Computed values

[HSE] BiK3Se4 (Cmmm): computed energy gap = 0.00 eV
[HSE] InNaS (Cmcm): computed energy gap = 0.00 eV
[RS-DDH] C2CsCu (P4_2/mmc): computed energy gap = 3.92 eV
[HSE] B1 zirconium(III) nitride, -3% [111] uniaxial strain: computed energy gap = 0.00 eV; vs measured: unstrained ZrN (NaCl type, Fm-3m): band gap = 0 eV (a metal, no gap)
[BEEF-vdW] Au2CuY (I4/mmm): computed energy gap = 0.00 eV
[DFT-LDA] CdS2Zn (P3m1): computed energy gap = 1.11 eV
[r2SCAN+rVV10] C3Ta3W2Zr (P3m1): computed energy gap = 0.00 eV
[HSE] Na2NbO4Tl (I-42m), biaxially strained by -3% in the (001) plane: computed energy gap = 4.38 eV
[r2SCAN+rVV10] CoGeTi (P-62m), -1.2% [11-20] uniaxial strain: computed energy gap = 0.00 eV
[GGA-PBEsol] I4Na2Sr (C2/m): computed energy gap = 3.55 eV
[CAM-B3LYP] cubic diamond (carbon): computed energy gap = 8.71 eV; vs measured: band gap = 5.5 eV (diamond, 298 K)
[HSE12s] HfZrS4 (C2/m), -4.5% uniaxial strain along [010], other dimensions held: computed energy gap = 1.16 eV
[HSE] Ca2Sb2Sr (P-3m1), using the SrCa2As2 cell parameters: computed energy gap = 1.66 eV
[GFN1-xTB (tight binding)] Ti6SeO5 (P-62m), +2% biaxial strain in the (10-10) plane (remark: doubtful: so small a gap may close between the k-points): computed energy gap = 0.02 eV
[HSE06+D3(BJ)] ZrSnSSe3 (Cm): computed energy gap = 1.13 eV
[HSE] Al2GaN3 (Imm2): computed energy gap = 4.54 eV; vs measured: Al2GaN3 (alloy, P63mc): band gap = 4.87 eV (film, optical transmittance and reflectance)